First-principles data

Compound & Space group & Method & Average volume per atom [Å³/atom] & experiment \\
\hline
Li2GeO3 & Cmc21 & r²SCAN+rVV10 & 10.4 & volume 10.66 Å³/atom (diffraction) \\
LiGdO₂ & P2₁/c, No. 14 & r2SCAN & 13.6 & - \\
TlNiO3 & Pnma & r2SCAN & 10.6 & TlNiO3 (P21/c): volume 10.66 Å³/atom (diffraction) \\
K₂Cu₂TiS₄ & P4₂/mcm, No. 132 & HSEsol & 21.4 & - \\